Simulation summary

Task: estimate the DFT (r2SCAN) result for CrSbO4 in I41md.
Answer: atomic volume 10.8 Å³ per atom

Task: estimate the r2SCAN+rVV10 result for CoCl2 in I-42d.
Answer: maximum altermagnetic spin splitting 0.06 eV and E(lowest non-altermagnetic order) − E(lowest altermagnetic order) 6.8 meV per magnetic atom

Q: What does DFT (r2SCAN) give for AlMoF6 in R-3?
A: The atomic volume is 12.3 Å³ per atom.

Q: What does DFT (PBE) give for MgZr3Cu4 in R-3m?
A: The atomic volume is 17.1 Å³ per atom.

Q: What does DFT (r2SCAN) give for Cu2La2O5 in Pbam?
A: The largest local moment is 0.51 Bohr magnetons, the magnetization is 0.00 T and the E(lowest non-FM order) − E(FM) is -92 meV per magnetic atom.

Q: What does DFT (r2SCAN) give for COTi2 in C2/m?
A: The G is 161.1 GPa and the tensile modulus is 395 GPa.

Q: What does a fit to the RPA's screening (on r2SCAN's bands) give for Ga3PSe3 in Pc?
A: The range-separation parameter is 1.21 Å⁻¹.

Q: What does r2SCAN+U give for Co2O13P4 in P2_1/m?
A: The computed band gap is 0.33 eV.

Q: What does DFT (PBE) give for IrNaP2Pt in P3_121?
A: The formation energy is -0.56 eV/atom.

Task: estimate the r2SCAN+U result for AgCl3Mn in Pm-3m.
Answer: formation energy -0.99 eV/atom

Q: What does DFT (r2SCAN) give for BBe2SiV2 in Cmcm?
A: The G is 177 GPa and the tensile modulus is 415 GPa.

Experiment gives Li3NbO4 (C2/m) a volume of 9.39 Å³/atom (20 K, diffraction).
Task: estimate the a learned potential, on a structure that the potential relaxed and DFT didn't result for lithium orthoniobate in Fmm2.
Answer: MLIP-relaxed volume (no DFT relaxation) 8.86 Å³ per atom, formation energy from a machine-learning potential on its own relaxed structure without DFT relaxation -2.605 eV/atom and ΔE_MLIP vs. competing phases (MLIP-relaxed, not DFT-relaxed) 65 meV per atom

Task: estimate the DFT (PBEsol) result for AuRb2S2Tl in C2/c.
Answer: atomic volume 32.4 Å³ per atom

Task: estimate the DFT (r2SCAN) result for BaEr6Ir2Po2 in Imm2.
Answer: formation energy -0.90 eV/atom

Task: estimate the r2SCAN+rVV10 result for GdPb4Te5 in C2/m (remark: the magnetic order is undecided).
Answer: net magnetic moment μ 0.67 Bohr magnetons per atom

Q: What does DFT (r2SCAN) give for NaPrTc2O6 in Pmn21 (remark: 4f moments left out)?
A: The net magnetic moment μ is 0.00 Bohr magnetons per atom.